Calculated properties

Formula; Space group; Case; Method; Remark; Result; expt.
Ga2ZnLu; P4/mmm; -; mBEEF; -; "average DOS within approximately ±0.2 eV of the Fermi level 0.259 states/eV per atom; ⟨vF⟩ 9.720 10⁵ m/s"; -
In4GaAs3P2; R3m; at 3 GPa; r²SCAN; -; wavenumber of the lowest-lying optical phonon at the Brillouin zone centre (negative if imaginary) 33.05 cm⁻¹; -
ScSi; Pnma; -; HSE; -; average DOS within approximately ±0.2 eV of the Fermi level 0.337 states/eV per atom; -
Al2AuNb; P4/mmm; -; HSE; -; calculated energy gap 0.00 eV; -
ZnCaSrAs2; Cmc21; -; GGA-PBEsol; -; calculated direct band gap 0.737 eV; -
Heusler InCu2Zr; -; at 2 GPa; PET-OMAD-S (machine-learned potential); -; volume per atom 15.7 Å^3/atom; InCu2Zr (Fm-3m) at ambient pressure: volume 16.15 Å³/atom (diffraction)
CsNaSeO4; I-4; -; SevenNet-0 (machine-learned potential); -; volume per atom 24.2 Å^3/atom; -
Sn2Si3Ge3; Cm; -; DFT-LDA; -; "G_Hill 47.07 GPa; Young's modulus (Voigt–Reuss–Hill average) 115.5 GPa; ω_max(Γ) of the simulation cell 381.9 cm⁻¹; Poisson's ratio from the Hill-averaged bulk and shear moduli 0.227; calculated Vickers hardness (empirical relation) 7.107 GPa; speed of sound (longitudinal, polycrystalline) 5.272 km s⁻¹"; -
AlAsO4; F-43m; -; PBE0-1/3; -; calculated energy gap 7.89 eV; -
NbCoPdSi2; I-4m2; -; GGA-PBEsol; -; "isotropic aggregate VS 3.211 km s⁻¹; Debye temperature from elastic constants 448.3 K"; -
Cs3AgAuI; I4/mmm; -; DFT-LDA; doubtful: it includes the strain energy of another functional's geometry; enthalpy of formation -0.57 eV atom⁻¹; -
Pd6Ge2Si; P-6; -; MACE-MPA-0 (machine-learned potential); without LO-TO splitting; ω_max(Γ) 301 cm⁻¹; -
SnMgP2O8; C2/m; -; WC; doubtful: it includes the strain energy of another functional's geometry; enthalpy of formation -2.17 eV atom⁻¹; -
MgScNO; P4/mmm; at 5 GPa; HSE; -; calculated direct band gap 1.939 eV; -
Ti3InC; Cmmm; on the lattice of Ti3InN; HSE; -; calculated energy gap 0.00 eV; -
BaNi2Si2; C2/m; -; GGA-PBEsol; without LO-TO splitting; ω_max(Γ) 406 cm⁻¹; -
KRbLaBiSe4; P2/m; -; r²SCAN; -; volume per atom 32.6 Å^3/atom; -
Rh2Mn; C2/m; keeping the MnPd2 lattice; r2SCAN+rVV10; -; calculated energy gap 0.00 eV; -
MoWSe4; Cm; -; rVV10; -; wavenumber of the lowest-lying optical phonon at the Brillouin zone centre (negative if imaginary) 96.08 cm⁻¹; -
Mg2SrF6; P-31m; -; vdW-DF-cx; doubtful; directional harmonic mean hole mass ⟨1/mh*⟩⁻¹ 5.629 m_e; -
B3AlPSb3; R3m; -; HSE; -; volume per atom 18.6 Å^3/atom; -
Ru2LaGeAs; I4mm; -; r²SCAN; -; enthalpy of formation -0.83 eV atom⁻¹; -
RbNa2SbO4; I-42m; +2% biaxial strain in the (001) plane; r²SCAN; -; static dielectric constant ε0 6.5; -
GaInY2N4; Amm2; -; mBEEF; -; volume per atom 15.8 Å^3/atom; -